Calculated properties

Compound  Space group  Case  Method  Result  expt.
SrRaS<sub>2</sub>  R-3m  -  r²SCAN+D3(BJ)  static dielectric constant ε<sub>0</sub> 11.7  -
PdTlKCl<sub>3</sub>Br  Pm  -  LC-ωPBE+SOC  cell volume per atom 31.9 Å3/atom  -
ZnScGaSe3Te  P1  -  r2SCAN  electron effective mass 0.73 m_0  -
Sn<sub>2</sub>Ge<sub>2</sub>S<sub>3</sub>Se  Cm  -1% (001) biaxial strain  PET-OMat-S (machine-learned potential)  frequency of the lowest Γ-point optical mode (negative values denote imaginary frequencies) 57.94 1/cm  -
Na<sub>5</sub>HBr<sub>3</sub>F  Cm  -  PBEsol  G<sub>Hill</sub> 9.09 GPa; Young's modulus (Voigt–Reuss–Hill average) 23.92 GPa; Poisson's ratio (Hill) 0.316; aggregate compressional wave velocity V<sub>P</sub> 3.403 km/s; transverse elastic wave velocity in the polycrystal 1.766 km/s  -
K<sub>2</sub>S<sub>2</sub>O<sub>5</sub>  P2<sub>1</sub>/m  -  HSE06  computed band gap 4.87 eV  -
YPdGa2  R-3m  -  r2SCAN  bulk resistivity at room temperature 28.6 uOhm cm  -
W<sub>4</sub>TaTi  Cmmm  -  PBEsol  Debye temperature Θ<sub>D</sub> from the average sound velocity 331.4 K  -
ZrO2  P42/nmc  -  r2SCAN  cell volume per atom 11.3 Å3/atom  volume 11.16 Å³/atom (diffraction)
TaO<sub>2</sub>H  R3m  -  SCAN+rVV10  ΔH<sub>f</sub> -1.82 eV atom⁻¹  -
Ag<sub>6</sub>AsPS<sub>8</sub>  Pm  ε_[100] = -2.4%, uniaxial  PBEsol  cell volume per atom 20.9 Å3/atom  -
AlGa<sub>4</sub>Sb<sub>3</sub>As<sub>2</sub>  Imm2  -  r2SCAN  cell volume per atom 26.4 Å3/atom  -
Sb4AlN5  R3m  -  r2SCAN  computed smallest valence-to-conduction band gap at the same k-point 0.325 eV  -
V<sub>5</sub>TiC<sub>4</sub>N<sub>2</sub>  C2  -  HSE03  average DOS within approximately ±0.4 eV of the Fermi level 0.431 states/eV per atom; alloy formation enthalpy from the Immm parent compounds Ti<sub>3</sub>C<sub>2</sub>N and V<sub>3</sub>C<sub>2</sub>N 3.514 meV atom⁻¹  -
AlIn<sub>2</sub>N<sub>3</sub>  P-3m1  -  PBEsol  computed smallest valence-to-conduction band gap at the same k-point 1.207 eV  -
VNbC2  R-3m  -  AM05  cell volume per atom 9.9 Å3/atom  -